Simulation summary

ZnPt2In (Cmcm) by r2SCAN => formation energy -0.53 eV per atom
tungstenite (tungsten disulfide) (P63/mmc), -3% strain applied along the [1-100] axis by PET-OMAD-S+D3(BJ) (machine-learned potential) => volume 16.2 Å³ per atom; vs measured: unstrained WS2 (P63/mmc): volume 17.68 Å³/atom (diffraction)
Sr2Y2AgAuSe2Te4 (Amm2) by HSE06 (remark: doubtful: it includes the strain energy of another functional's geometry) => formation energy -1.49 eV per atom
Cd2Nb2S7 (C2/m) by MS1 => electron effective mass 0.42 electron masses
NaRuF6 (R-3), (0001) biaxial strain, ε = -1% by MS1 => magnetic moment 0.38 μB per atom
GeIn4STe6 (P-3m1), on the lattice of GeSc4STe6 by r²SCAN+rVV10 (remark: without LO-TO splitting) => highest zone-center phonon 208 cm⁻¹
TiSe (P63/mmc), +0.5% uniaxial strain along [0001] by rMS-RPBEl => computed band gap 0.00 eV
RuB2 (Pmmn), +1% biaxial strain in the (100) plane by PBEsol => lowest optical phonon at the zone centre (negative if imaginary) 137.7 cm⁻¹
Cs4BeSb2 (R-3m) by r2SCAN => volume 50.9 Å³ per atom
Sc2InO (R-3m) by HSE06 => elastic constant C13 57.15 GPa, elastic constant C33 213.4 GPa, elastic constant C44 73.50 GPa, Poisson's ratio (Hill average) 0.218, longitudinal speed of sound in a polycrystal 6.161 km/s, transverse speed of sound in a polycrystal 3.699 km/s
LaRhAl4Si2 (P4/mmm) by PET-OMAD-S (machine-learned potential) => elastic constant C44 64.51 GPa, Poisson's ratio (Hill average) 0.282, longitudinal speed of sound in a polycrystal 5.836 km/s, transverse speed of sound in a polycrystal 3.213 km/s, elastic Debye temperature 408.6 K; vs measured: Debye temperature 414 K (tetragonal, isostructural to EuRhAl4Si2, single crystal, calorimetric, heat capacity)
CuAlBr4 (I-4) by PBEsol => formation energy -0.97 eV per atom
Nb (niobium), (001) biaxial strain, ε = +2% by vdW-DF-cx => computed band gap 0.00 eV; vs measured: unstrained Nb (Im-3m): band gap 0 eV (a metal, no gap)
NaNbO2 (R3m) by vdW-DF-cx => computed band gap 1.45 eV
Ag2ZnPbO4 (I-4) by PBEsol => lowest optical phonon at the zone centre (negative if imaginary) 16.20 cm⁻¹
Y4NS3 (Cmmm) by HISS => computed band gap 0.00 eV